Computed values

HSE06 run on Al₄NP₃ in Amm2 finished: calculated band-gap energy = 0.5 eV
r2SCAN run on YB2C2 in P4/mbm finished: calculated band-gap energy = 0.0 eV [expt.: band gap 0 eV (a metal, no gap)]
LDA run on rock-salt BaO in Fm3̄m finished: calculated band-gap energy = 1.9 eV [expt.: band gap 4.0 eV (rocksalt)]
HSE12s+SOC run on CaScSe₂ in R3̄m finished: calculated band-gap energy = 0.0 eV
DSH run on wurtzite InP finished: calculated band-gap energy = 1.4 eV [expt.: InP (P63mc): band gap 1.42 eV (nanostructure, 300 K, photoluminescence)]
HSE06 run on SrPt₂SiAl in I4̄m2 finished: calculated band-gap energy = 0.0 eV
HSE06 run on Li2Na2HfTe4 in C222 finished: calculated band-gap energy = 3.4 eV
HSE06 run on Ge₇C in Amm2, ε_biax = +0.8% in the (001) plane finished: calculated band-gap energy = 0.0 eV
HSE06 run on IrGe in R3̄m finished: calculated band-gap energy = 0.0 eV [expt.: IrGe (Pnma): band gap 0 eV (a metal, no gap)]
HSE06 run on Ag₃Al in R3̄m finished: calculated band-gap energy = 0.0 eV
HSE06 run on BAl₂As₂Sb in Pm finished: calculated band-gap energy = 1.5 eV
HISS run on Mo₆RuCo in Pm3̄, in the unit cell of V₆RuCo finished: calculated band-gap energy = 0.0 eV
MS-PBEl run on PdGa in Pm3̄m finished: calculated band-gap energy = 0.0 eV
LDA run on YHSe₂ in Pmn2₁ finished: calculated band-gap energy = 1.2 eV
mTASK run on 1T-HfSe2 in P-3m1 finished: calculated band-gap energy = 1.4 eV [expt.: band gap 1.1 eV]
evGW0@r2SCAN run on NaLiBF5 in C2/c finished: calculated band-gap energy = 12.6 eV
PBEsol+DMFT run on RhCuAl2 in Pmmm, on the lattice of AgCuAl2 finished: calculated band-gap energy = 0.0 eV
HSE06 run on Pd₅InSb in P4/mmm finished: calculated band-gap energy = 0.0 eV
PBEsol run on Li₃AgSi₂O₆ in P2₁, in the unit cell of Li₃AgGe₂O₆ finished: calculated band-gap energy = 2.2 eV
HSE06 run on B₃As₂Sb in Imm2, +3% [010] uniaxial strain finished: calculated band-gap energy = 1.2 eV
HSE06 run on Ga₂BiAs in R3m finished: calculated band-gap energy = 0.0 eV
HSE06 run on Ti₃Co in Immm, under +1.5% shear between [100] and [001] finished: calculated band-gap energy = 0.0 eV [expt.: unstrained Ti3Co (phase not stated): band gap 0 eV (a metal, no gap)]
HSE06 run on CaSr3S4 in P4/mmm finished: calculated band-gap energy = 3.4 eV
rVV10 run on Se₂S in C2, ε_biax = +1% in the (010) plane (remark: doubtful: it relaxed to a cell whose proportions differ from the given one's by over 8%) finished: calculated band-gap energy = 0.8 eV
r2SCAN run on Lu3InS6 in R3, on the lattice of Y3InS6 finished: calculated band-gap energy = 2.2 eV
HSE06 run on HfTiSn in I4mm finished: calculated band-gap energy = 0.0 eV
HSE06 run on BaCN2 in R-3m finished: calculated band-gap energy = 4.0 eV
r2SCAN run on ordered Sn₀.₂₅Ge₀.₆₂₅Si₀.₁₂₅ in P3m1, -3% [0001] uniaxial strain finished: calculated band-gap energy = 0.0 eV
PBEsol run on Y2LiSi2 in P4/mbm finished: calculated band-gap energy = 0.0 eV
r2SCAN run on BaNb2O6 in C2/m, -0.8% uniaxial strain along [001] finished: calculated band-gap energy = 3.9 eV [expt.: unstrained BaNb2O6 (C2221): band gap 3.77 eV (powder, diffuse reflectance)]
HSE06+D3(BJ) run on ScInTe₃ in Cmc2₁ finished: calculated band-gap energy = 1.0 eV
revM11 run on Pb₃MgS₂Se₂ in R3m finished: calculated band-gap energy = 5.6 eV